| Formula | Space group | System | Functional | Remark | Atomic volume [Å3/atom] | observed |
|---|---|---|---|---|---|---|
| Li$_3$SrAlTe$_4$ | P$\bar{4}$3m, #215 | -1% biaxial strain in the (001) plane | LDA | - | 30 | - |
| RbAu | Pm-3m | - | r²SCAN | - | 34 | volume 34.64 Å³/atom (diffraction) |
| rock-salt PbTe | Fm-3m | -0.5% biaxial strain in the (001) plane | PBEsol | - | 33 | unstrained PbTe (Fm-3m): volume 33.61 Å³/atom (298 K, diffraction) |
| NbMo3Se8 | Pmm2 | -1.5% uniaxial strain along [001] | r2SCAN+D3(BJ) | - | 21 | - |
| In$_2$S$_2$Te | I4$_1$md, #109 | - | SevenNet-0 (machine-learned potential) | - | 34 | - |
| copper indium oxide | R3m, #160 | -0.75% uniaxial strain along [11-20] | PET-OMAD-S (machine-learned potential) | - | 13 | unstrained CuInO2 (R-3m): volume 13.60 Å³/atom (diffraction) |
| Ag$_2$PdSn | Pm, #6 | -1.5% biaxial strain in the (100) plane | r²SCAN | - | 18 | - |
| PtAgCu$_2$ | R$\bar{3}$m, #166 | - | EAM (force field) | - | 14 | - |
| Mn2AlSb | P21 | - | PBE | - | 15 | - |
| hafnium ditelluride | P$\bar{3}$m1, #164 | - | optB88-vdW | - | 32 | - |
| HfTa2C2Si | P-3m1 | at 5 GPa | PBEsol | - | 13 | - |
| WIrO$_6$ | P4/mmm, #123 | -1.2% uniaxial strain along [001] | PBEsol | - | 13 | - |
| GdAgCl$_4$ | Pbcn, #60 | - | PBE+U | - | 28 | - |
| LaTiGe | P4/nmm | - | MACE-MPA-0 (machine-learned potential) | - | 23 | - |
| SrAuSi$_3$ | I4mm, #107 | +0.75% biaxial strain in the (001) plane | revPBE+D3(BJ) | - | 19 | - |
| ZrTiVN3 | P3m1 | +0.8% uniaxial strain along [1-100] | PBEsol | - | 10 | - |
| lithium tetrabromoaluminate | Cmmm, #65 | - | LDA | - | 23 | - |
| mercury sulfide | P6$_3$/mmc, #194 | - | PBEsol | - | 21 | HgS (F-43m): volume 25.05 Å³/atom (diffraction) |
| cubic SrVO3 | Pm-3m | -2.4% biaxial strain in the (110) plane | PBEsol | - | 11 | unstrained SrVO3 (Pm-3m): volume 11.33 Å³/atom (diffraction) |
| Cu3PSb | P-6m2 | - | PET-OMat-S (machine-learned potential) | - | 19 | - |
| ZrNb$_5$N$_6$ | R32, #155 | at 1.5 GPa | PET-OMat-S (machine-learned potential) | - | 11 | - |
| LiAgTa$_2$O$_6$ | R32, #155 | - | MACE-MPA-0 (machine-learned potential) | - | 12 | - |
| NbMoN$_2$ | Imm2, #44 | - | MACE-MPA-0 (machine-learned potential) | - | 10 | - |
| Cd$_6$S$_3$SeTe$_2$ | P3m1, #156 | - | PET-OMat-S (machine-learned potential) | - | 30 | - |
| NaPSeTe | P3m1, #156 | at 3 GPa | PBE+D3 | - | 29 | - |
| TlTi$_5$Se$_8$ | C2/m, #12 | at 1 GPa | GFN1-xTB (tight binding) | doubtful: it relaxed to a cell whose proportions differ from the given one's by over 8% | 20 | TlTi5Se8 (C2/m) at ambient pressure: volume 21.22 Å³/atom (diffraction) |
| silicon pyrophosphate | P6$_3$/m, #176 | +3% biaxial strain in the (0001) plane | LDA | - | 12 | unstrained SiP2O7 (P21/c): volume 10.88 Å³/atom (diffraction) |
| NiRu$_2$ | I4/mmm, #139 | - | MACE-MPA-0 (machine-learned potential) | - | 13 | - |
| GePbC | P3m1 | - | PBEsol | - | 19 | - |
| Al2PSb | P3m1 | - | r2SCAN+D4 | - | 24 | - |
| In2GaAlO6 | Cm | +1.5% biaxial strain in the (001) plane | MACE-MPA-0 (machine-learned potential) | - | 12 | - |
| zinc indium selenide | Ama2, #40 | - | SevenNet-0+D3(BJ) (machine-learned potential) | - | 27 | ZnIn2Se4 (I-4): volume 26.60 Å³/atom (diffraction) |